Computed values

Na2SrCdSb2 (Pmc21)
functional: r2SCAN
isotropic aggregate VS: 1.873 km/s
θD^el: 201.0 K

Ge3Si5 (Cm)
functional: PBE
remark: doubtful: it includes the strain energy of another functional's geometry
heat of formation: 0.03 eV atom⁻¹

Bi2Sn2Pb4O13 (Imm2)
functional: HSE06@PBE
calculated E_gap: 1.98 eV

ordered PbHf0.5Ti0.5O3 (P4mm)
functional: PBE+U
mean atomic volume: 13.8 Å3/atom

ordered Cd0.5Zn0.5Cl2, sheet, in-plane εxx = εyy = +2.4%
functional: HSE06@PBE
calculated E_gap: 5.19 eV

AlB3N4 (C2/m), ε_biax = +0.5% in the (001) plane
functional: r2SCAN+rVV10
calculated E_gap: 3.06 eV

HfTi2TaSi4 (Pmmm), at 8 GPa
functional: r2SCAN
longest Si bond length in the first coordination shell: 2.937 angstrom
volume strain εV: -5.255 %

NbSn2ScO6 (Amm2)
functional: r2SCAN
remark: doubtful
effective mass of electrons: 0.42 m0

TaVO5 (P21/m), -1% uniaxial strain along [100]
functional: r2SCAN
cell parameter a: 3.877 angstrom
b: 3.726 angstrom
c-axis length: 12.43 angstrom
calculated density: 5.767 g/cm³
average nearest-neighbor distance: 1.814 angstrom
longest Ta bond length in the first coordination shell: 2.241 angstrom

CdN2 (I4/mmm)
functional: PBEsol
remark: doubtful
min. optical phonon freq. at Γ (imag. as negative): -61.44 cm⁻¹

pyrochlore Zr2Lu2O7 (Fd-3m)
functional: SevenNet-0 (machine-learned potential)
mean atomic volume: 13.0 Å3/atom

MnCo7 (P4/mmm), -1% biaxial strain in the (110) plane
functional: PBE
strain perpendicular to the (110) plane: 0.691 %

NbWSb2 (P-6m2)
functional: PBE
calculated density: 10.45 g/cm³
average nearest-neighbor distance: 2.769 angstrom
cell parameter a: 3.580 angstrom
c-axis length: 7.450 angstrom
mean distance d_avg of the 6 nearest atoms from the Nb site: 2.811 angstrom

ordered Sn0.3Si0.7 (R3m), ε_biax = -1.6% in the (0001) plane
functional: r2SCAN
energy difference ΔE with respect to the unstrained lattice: 6.799 meV atom⁻¹
mean in-plane stress (negative in compression): -2.879 GPa

RuGa (Pm-3m), on the lattice of RuSi
functional: PBEsol
c44: 175.2 GPa
orientationally averaged unscreened plasma frequency: 8.012 eV
directionally averaged resistivity–mean free path product: 5.474 10⁻¹⁶ Ω m²
Poisson's ratio (Hill): 0.316
polycrystalline longitudinal sound velocity: 6.704 km/s
isotropic aggregate VS: 3.474 km/s

Cr5TaN6 (P-6m2), (0001)-plane biaxial strain: +3%, cell clamped out of plane
functional: PBE
average nearest-neighbor distance: 2.089 angstrom
minimum first-shell coordination distance d_min of Ta: 2.202 angstrom
longest Ta bond length in the first coordination shell: 2.202 angstrom

Ge3C (P3m1)
functional: LDA
min. optical phonon freq. at Γ (imag. as negative): 49.55 cm⁻¹

w-boron nitride, +2.4% [1-100] uniaxial strain
functional: GW (G0W0@PBEsol)
calculated Eg (direct): 9.687 eV
experimental value: BN (hexagonal (h-BN), P63/mmc): smallest direct gap 6.4 eV (film, 300 K, photocurrent spectroscopy)

Zn5CdS6 (P3m1)
functional: PBE0@PBE
calculated E_gap: 3.49 eV

AgPt (P63/mmc), cell parameters taken from CoAg
functional: LDA
mean Fermi velocity ⟨vF⟩: 9.169 10⁵ m/s

ordered WS1.5Se0.5 (P3m1)
functional: rev-vdW-DF2
mean atomic volume: 18.3 Å3/atom

ordered AlSb0.75As0.25 (Amm2), ε_biax = +1.6% in the (001) plane
functional: PET-OMAD-S (machine-learned potential)
remark: without LO-TO splitting
highest Γ-point phonon frequency: 341 cm⁻¹

Mn2SmSi2 (I4/mmm), ε_biax = -3% in the (001) plane
functional: PBEsol
min. optical phonon freq. at Γ (imag. as negative): 160.9 cm⁻¹

ordered Ga1.5Al0.5O3 (Cm), external pressure of 5 GPa
functional: PBE
longest Ga bond length in the first coordination shell: 2.072 angstrom
volume strain εV: -2.864 %

ordered Sn1.5Ge1.5N4 (P-6), ε_biax = +1% in the (0001) plane
functional: PET-MAD-S 1.6 (machine-learned potential)
energy difference ΔE with respect to the unstrained lattice: 2.290 meV atom⁻¹
mean in-plane stress (negative in compression): 2.569 GPa

MoTiS2Se2 (P3m1), -1% [1-100] uniaxial strain
functional: vdW-DF-cx
remark: doubtful
mean density of states in a window of roughly ±0.2 eV centred on EF: 0.213 states/eV per atom

Co3Ru (R-3m), ε_biax = -3% in the (0001) plane
functional: rSCAN
net magnetization: 1.44 Bohr magnetons per atom

AlGaInP3 (P3m1)
functional: PBE+D3(BJ)
calculated Eg (direct): 1.217 eV

In3BAs4 (Pm)
functional: revTPSS
calculated E_gap: 0.00 eV

AuAgHg6 (R-3m)
functional: PBE
heat of formation: 0.09 eV atom⁻¹

ordered SnSeTe0.25S0.75, sheet
functional: PBEsol
heat of formation: -0.31 eV atom⁻¹

bismuth sulfide (Bi2S3) (R-3m), ε_biax = +0.75% in the (0001) plane
functional: optB88-vdW
min. optical phonon freq. at Γ (imag. as negative): 41.31 cm⁻¹